Calculated properties

At the RPBE level, Sc2CN in R-3m shows an atomic volume of 12 Å³/atom.
At the GGA-PBEsol level, lead zirconate titanate 50/50 in P4mm shows an atomic volume of 14 Å³/atom.
According to GGA-PBEsol, the lead zinc tin selenide PbZnSnSe4 in I-4 (+2% uniaxial strain along [001]) has an atomic volume of 31 Å³/atom.
At the MACE-MPA-0 (machine-learned potential) level, Fe3Co2Cu7 intermetallic in P-4m2 (at 16 GPa) shows an atomic volume of 11 Å³/atom.
At the PET-OMAD-S (machine-learned potential) level, La2BeSb2Te in P-6m2 (at 1.5 GPa) shows an atomic volume of 36 Å³/atom.
At the r²SCAN level, NiPtGeSi in P21/m shows an atomic volume of 14 Å³/atom.
According to r²SCAN, AgBiS2 in R-3m has an atomic volume of 22 Å³/atom. When AgBiS2 (P-3m1) is measured, the volume is 22.79 Å³/atom (diffraction).
At the PET-OMAD-S (machine-learned potential) level, Cd2Sn2AsP3 in Pc shows an atomic volume of 26 Å³/atom.
At the GGA-PBEsol level, NbAg intermetallic in P4/mmm shows an atomic volume of 17 Å³/atom.
According to GGA-PBE, TaZn2 intermetallic in Fd-3m (-0.5% uniaxial strain along [111]) has an atomic volume of 15 Å³/atom.
At the PET-OMat-S (machine-learned potential) level, CoFe intermetallic in P-6m2 shows an atomic volume of 10 Å³/atom. Experiment gives CoFe (Pm-3m) a volume of 11.66 Å³/atom (diffraction).
According to GGA-PBE, the nickel manganese selenide NiMn2Se4 in Fd-3m (-1.5% uniaxial strain along [001]) (remark: doubtful) has an atomic volume of 19 Å³/atom.
At the PET-OMat-S+D3(BJ) (machine-learned potential) level, Ge2SnSiO8 in Pm (-0.5% biaxial strain in the (001) plane) shows an atomic volume of 10 Å³/atom.
At the SevenNet-l3i5 (machine-learned potential) level, ordered Ge0.25Si0.75O2 in P321 (P321 order with 50% unlike pairs) shows an atomic volume of 17 Å³/atom.
At the PBE+U level, Pb5HfCr4O15 in Cmm2 shows an atomic volume of 13 Å³/atom.
At the SevenNet-l3i5 (machine-learned potential) level, AuNi3Sn4 intermetallic in P2/m shows an atomic volume of 19 Å³/atom.